Calculated properties

r2SCAN gives Cd2TlKF4Cl2 (#107) (at 1 GPa) (remark: without LO-TO splitting) a highest zone-center phonon frequency of 443 cm⁻¹.

r2SCAN predicts that In2Al2N2PAs (#25) (biaxially strained by +1% in the (100) plane) (remark: without LO-TO splitting) has a highest zone-center phonon frequency of 544 cm⁻¹.

r2SCAN gives Sn3TiC4 (#156) (remark: without LO-TO splitting) a highest zone-center phonon frequency of 724 cm⁻¹.

PET-OMat-S (machine-learned potential) gives Zr2FeHg (P4/mmm) (remark: without LO-TO splitting) a highest zone-center phonon frequency of 198 cm⁻¹.

PBEsol predicts that TiHf2N (#71) (remark: without LO-TO splitting) has a highest zone-center phonon frequency of 644 cm⁻¹.

PET-OMat-S (machine-learned potential) gives ZnCr2 (#139) (remark: not the ground state; without LO-TO splitting) a highest zone-center phonon frequency of 248 cm⁻¹.

r2SCAN gives Pd2Cl5F3 (#8) (biaxially strained by -1.2% in the (001) plane) (remark: without LO-TO splitting) a highest zone-center phonon frequency of 624 cm⁻¹.

PET-OMAD-S (machine-learned potential) predicts that RuHfSi (#62) (remark: without LO-TO splitting) has a highest zone-center phonon frequency of 402 cm⁻¹.

r2SCAN predicts that Cr2Tl (I4/mmm) (remark: without LO-TO splitting) has a highest zone-center phonon frequency of 342 cm⁻¹.

MACE-MPA-0 (machine-learned potential) gives CdHgZn2S4 (R3m) (-4.5% uniaxial strain along [11-20]) (remark: without LO-TO splitting) a highest zone-center phonon frequency of 312 cm⁻¹.

PBEsol predicts that InIrFeHf (#216) (remark: without LO-TO splitting) has a highest zone-center phonon frequency of 213 cm⁻¹.

PET-OMat-S (machine-learned potential) predicts that Al4Pd2Zn (#65) (remark: without LO-TO splitting) has a highest zone-center phonon frequency of 319 cm⁻¹.

r2SCAN predicts that SnSc2N3 (#71) (remark: without LO-TO splitting) has a highest zone-center phonon frequency of 521 cm⁻¹.

r2SCAN gives GaInAlBAs4 (#6) (at 1.5 GPa) (remark: without LO-TO splitting) a highest zone-center phonon frequency of 577 cm⁻¹.

PBEsol predicts that Al2NP (#156) (biaxially strained by +0.5% in the (0001) plane) (remark: without LO-TO splitting) has a highest zone-center phonon frequency of 721 cm⁻¹.

BLYP+D3 gives alpha-oxygen (O) (remark: without LO-TO splitting) a highest zone-center phonon frequency of 1468 cm⁻¹.

PET-OMat-S (machine-learned potential) gives La6AsP3Se2 (#5) (biaxially strained by +2.4% in the (100) plane) (remark: without LO-TO splitting) a highest zone-center phonon frequency of 242 cm⁻¹.

PBEsol gives calcium orthovanadate (#12) (remark: without LO-TO splitting) a highest zone-center phonon frequency of 920 cm⁻¹.

PBEsol gives scheelite-type calcium tungstate (+1.5% [001]/[110] shear strain) (remark: without LO-TO splitting) a highest zone-center phonon frequency of 906 cm⁻¹. When unstrained CaWO4 (scheelite, I41/a) is measured, the highest zone-centre phonon is 912 cm⁻¹ (quoted from earlier observation).

SevenNet-l3i5 (machine-learned potential) predicts that open-framework silicon (Si24) (remark: without LO-TO splitting) has a highest zone-center phonon frequency of 444 cm⁻¹. As measured, Si (Fd-3m) has a highest zone-centre phonon of 521 cm⁻¹ (at room temperature, by Raman spectroscopy).

Hartree-Fock predicts that ThTeF2 (#59) (-1.6% uniaxial strain parallel to [001]) (remark: without LO-TO splitting) has a highest zone-center phonon frequency of 390 cm⁻¹.

SevenNet-0 (machine-learned potential) predicts that AgMgBO3 (P-1) (remark: without LO-TO splitting) has a highest zone-center phonon frequency of 1184 cm⁻¹.

PBEsol predicts that AcSCl (#216) (biaxially strained by +0.5% in the (111) plane) (remark: without LO-TO splitting) has a highest zone-center phonon frequency of 222 cm⁻¹.

optB88-vdW predicts that PdIn2SnBi (P3m1) (remark: without LO-TO splitting) has a highest zone-center phonon frequency of 153 cm⁻¹.

PBEsol predicts that antifluorite potassium sulfide (+3% uniaxial strain parallel to [111]) (remark: without LO-TO splitting) has a highest zone-center phonon frequency of 168 cm⁻¹.

PBEsol predicts that thorium nitride bromide (#129) (remark: doubtful: it relaxed to a cell whose proportions differ from the given one's by over 8%; without LO-TO splitting) has a highest zone-center phonon frequency of 554 cm⁻¹.

PBEsol gives CaSiTeO6 (#149) (remark: without LO-TO splitting) a highest zone-center phonon frequency of 726 cm⁻¹.

N12 predicts that Al3As2Sb (#44) (remark: without LO-TO splitting) has a highest zone-center phonon frequency of 357 cm⁻¹.

PET-OMat-S (machine-learned potential) predicts that GaInLi2Te4 (#82) (remark: without LO-TO splitting) has a highest zone-center phonon frequency of 306 cm⁻¹.

rVV10 predicts that Pb2Sn2S2TeSe (#6) (remark: without LO-TO splitting) has a highest zone-center phonon frequency of 241 cm⁻¹.

SevenNet-0 (machine-learned potential) gives ScY2MgP (#123) (remark: without LO-TO splitting) a highest zone-center phonon frequency of 418 cm⁻¹.

PBEsol gives HgMgSe2 (#156) (keeping the MgHgS2 lattice) (remark: without LO-TO splitting) a highest zone-center phonon frequency of 345 cm⁻¹.